First-principles data

Task: estimate the MS-B86bl result for tetragonal GaAl3As2Sb2 (P-4m2).
Answer: computed widest gap near the Fermi level 1.090 eV and computed gap between filled and empty levels 1.090 eV

Measurements on AgAlS2 (I-42d) find a band gap of 3.13 eV (chalcopyrite).
Task: estimate the HSE06 result for chalcopyrite AgAlS2.
Answer: computed widest gap near the Fermi level 3.159 eV and computed gap between filled and empty levels 3.159 eV

When undoped CdZnSe2 (alloy, F-43m) is measured, the band gap is 2.1 eV (experimental value quoted from Adachi's 2009 compilation).
Task: estimate the HSE06 result for a neutral Zn-on-Cd antisite in CdZnSe2 (I-42d) (32-atom cell).
Answer: computed widest gap near the Fermi level 1.828 eV and computed gap between filled and empty levels 1.828 eV

Q: What does HSE06 give for Y-site In in double perovskite Ba2YSbO6 (1 in every 4 substituted)?
A: The computed widest gap near the Fermi level is 4.597 eV and the computed gap between filled and empty levels is 4.597 eV.

Q: What does DSH give for S-site Bi in tetragonal Ag3AsS4 (I-42m) (1 in every 32 substituted)?
A: The computed widest gap near the Fermi level is 1.148 eV, the computed gap between filled and empty levels is 1.148 eV, the net spin moment of the cell is 1 μB and the largest spin moment on one atom is 0.346 μB.

Task: estimate the HSE06 result for a neutral Sb-on-Al antisite defect in orthorhombic In3AlAs2Sb2 (Amm2) (supercell of 32 atoms).
Answer: computed widest gap near the Fermi level 0.396 eV and computed gap between filled and empty levels 0.396 eV

Q: What does DD-r2SCANH give for a neutral O vacancy in K2NaCoN6O12 (Fm-3) (44-atom cell)?
A: The computed widest gap near the Fermi level is 4.677 eV and the computed gap between filled and empty levels is 4.677 eV.

Task: estimate the HSE06 result for Bi substituting for Ge in MnGeO3 (C2/c) (1 in 8) (remark: not the ground state; doubtful).
Answer: computed widest gap near the Fermi level 1.581 eV

Q: What does PBEsol give for O-site N (site 2 of 3) in monoclinic SrVP2O8 (C2/m) (1 in every 24 substituted)?
A: The computed widest gap near the Fermi level is 0.733 eV and the computed gap between filled and empty levels is 0.000 eV.

Q: What does HSE06 give for a neutral As vacancy (site 1 of 2) in orthorhombic Ga2Al2As3Sb (Cmm2) (supercell of 32 atoms)?
A: The computed widest gap near the Fermi level is 0.795 eV and the computed gap between filled and empty levels is 0.000 eV.

Task: estimate the optB88-vdW result for Ca-site Mg in scheelite CaWO4 (10% Mg doping).
Answer: computed widest gap near the Fermi level 4.188 eV and computed gap between filled and empty levels 4.188 eV

Task: estimate the DD-RSH-CAM result for monoclinic NaLiH2S2 (C2).
Answer: computed widest gap near the Fermi level 6.230 eV and computed gap between filled and empty levels 6.230 eV

Q: What does HSE06 give for a neutral I vacancy (site 1 of 3) in rhombohedral Na4AgI5 (R-3m) (supercell of 30 atoms)?
A: The computed widest gap near the Fermi level is 2.398 eV, the computed gap between filled and empty levels is 0.355 eV, the net spin moment of the cell is 1 μB and the largest spin moment on one atom is 0.022 μB.

Task: estimate the GW (G₀W₀@r2SCAN) result for Li-site Pb in cation-ordered rock-salt Li3NbO4 (1 in every 12 substituted).
Answer: computed widest gap near the Fermi level 3.143 eV and computed gap between filled and empty levels 1.168 eV

Q: What does HSE06 give for triclinic Au5BiS4 (P-1)?
A: The computed widest gap near the Fermi level is 0.718 eV and the computed gap between filled and empty levels is 0.718 eV.

Q: What does LDA give for Cu-site Zr in tetragonal BaCu2O2 (I4_1/amd) (1 in every 12 substituted)?
A: The computed widest gap near the Fermi level is 0.830 eV and the computed gap between filled and empty levels is 0.000 eV.

In experiments on V2O5 (Pmmn), the band gap is 2.1 eV.
Task: estimate the PBEsol result for monoclinic V2O5 (Cc).
Answer: computed widest gap near the Fermi level 1.438 eV and computed gap between filled and empty levels 1.438 eV

Experiment gives Mg2Ge (Fm-3m) a band gap of 0.57 eV (optical indirect gap).
Task: estimate the PBEsol result for cubic Mg2Ge (remark: doubtful: the pseudopotential, basis or grid may have caused an error).
Answer: computed widest gap near the Fermi level 0.358 eV

Q: What does revM06 give for Hg substituting for Na (site 2 of 2) in Na2CaSnBr6 (R3) (1 in 6) (remark: doubtful)?
A: The computed widest gap near the Fermi level is 2.553 eV.

Task: estimate the DD-PBE0 result for S-site Se (next to 1 Cd and 3 Hg) in rhombohedral MgCdHg3S5 (R3m) (1 in every 20 substituted).
Answer: computed widest gap near the Fermi level 0.925 eV and computed gap between filled and empty levels 0.925 eV

Q: What does PBEsol give for Sr-site Ag in rhombohedral Ba2SrTeO6 (R-3) (1 in every 4 substituted)?
A: The computed widest gap near the Fermi level is 2.530 eV and the computed gap between filled and empty levels is 0.000 eV.

Experimentally, MgTiO3 (R-3) has a band gap of 3.7 eV (298 K).
Task: estimate the PBEsol0 result for geikielite (MgTiO3).
Answer: computed widest gap near the Fermi level 6.178 eV and computed gap between filled and empty levels 6.178 eV

Q: What does PBEsol give for a two-dimensional (2D) nanosheet of ordered Hf0.25Zr0.75S2?
A: The computed widest gap near the Fermi level is 0.995 eV and the computed gap between filled and empty levels is 0.995 eV.

Q: What does GW (G₀W₀@PBEsol) give for monoclinic MgHfTi2O7 (C2)?
A: The computed widest gap near the Fermi level is 6.199 eV and the computed gap between filled and empty levels is 6.199 eV.